{"compound": "Ba2CdSeO6", "space_group": "Fm-3m, cubic", "method": "the study of doping limits (r²SCAN, against HSE06's band edges)", "VBM-referenced Fermi energy at the hole-doping limit [eV]": 1.12, "n-type Fermi-level pinning position below the conduction band edge [eV]": -0.41, "min(n-type doping limit below CBM, p-type doping limit above VBM) [eV]": -0.41}
{"compound": "SrO", "space_group": "P63/mmc", "lab value": "SrO (Fm-3m): band gap = 5.7 eV", "method": "r2SCAN", "calculated band-gap energy [eV]": 3.5}
{"compound": "beta-SiB3", "method": "r2SCAN", "bulk modulus B [GPa]": 163}
{"compound": "LiNi8Ga3O16", "space_group": "P-4m2", "method": "r2SCAN", "theoretical density [g/cm^3]": 5.74, "energy relative to competing phases [meV per atom]": 26, "crystal binding energy relative to isolated atoms [eV per atom]": 4.75, "density of states at the Fermi energy [per eV per atom]": 0.18}
{"compound": "InS", "space_group": "P-6m2", "system": "(0001) surface", "method": "band alignment in G0W0 (on r²SCAN's bands)", "G0W0 ionization potential [eV]": 6.76, "one-shot GW electron affinity at the most stable facet [eV]": 5.00}
{"compound": "PbZrO3", "space_group": "Pbam, orthorhombic", "method": "r2SCAN", "energy to create one oxygen vacancy on a crystal facet [eV]": 4.47}
{"compound": "Si3SbAs2", "space_group": "C2/m, monoclinic", "method": "r²SCAN+D4", "bulk modulus B [GPa]": 28}
{"compound": "Pb16PtZr16O47", "space_group": "P1, triclinic", "method": "HSE06", "calculated band-gap energy [eV]": 2.8}
{"compound": "Li2Co2Ga3", "space_group": "I4/mmm, tetragonal", "method": "a learned potential, on slabs that it relaxed and DFT didn't", "mean surface energy γ of the equilibrium morphology (slabs relaxed by ML force field, not by DFT) [J/m2]": 0.79, "Wulff area fraction of the main facet family from slabs relaxed with a machine-learning potential but not with DFT [%]": 54, "equilibrium crystal shape (ECS) flatness (slabs relaxed by ML potential, not DFT)": 2.51, "equilibrium crystal shape (ECS) elongation from MLFF-relaxed slabs without DFT relaxation": 1, "sphericity Ψ of the Wulff construction from slabs optimized with a machine-learned interatomic potential and not with DFT": 0.77}
{"compound": "SrReO4", "space_group": "P21/c, monoclinic", "method": "r2SCAN", "bulk modulus B [GPa]": 58}
{"compound": "Ba2TaSbO6", "space_group": "R3", "system": "(10-14) surface", "method": "r2SCAN", "surface formation energy [J/m2]": 0.4}
{"compound": "Hf2GeC", "space_group": "P63/mmc", "method": "r2SCAN", "shear elastic modulus [GPa]": 103, "Young's modulus [GPa]": 257}
{"compound": "RbNi2GeO3(AsO4)", "space_group": "R-3, rhombohedral", "method": "r²SCAN+U+rVV10", "volume [Å³ per atom]": 13}
{"compound": "LiCaN", "space_group": "Pnma, orthorhombic", "method": "r2SCAN", "magnetic moment per atom [μB per atom]": 0.0}
{"compound": "SmTc2Si2", "space_group": "I4/mmm, tetragonal", "system": "(001)-oriented surface, alternative termination", "method": "r2SCAN", "surface formation energy [J/m2]": 1.6}
{"compound": "Li6ZnO4", "space_group": "Cmcm", "method": "r2SCAN", "formation energy from the elements [eV per atom]": -1.9}